First-principles data

Formula, Functional, Remark, Calculated bandgap energy [eV], experiment
2H-WSe2, GW (G0W0 from LDA), doubtful, 1.62, "band gap = 1.3 eV (2H, time-resolved ARPES)"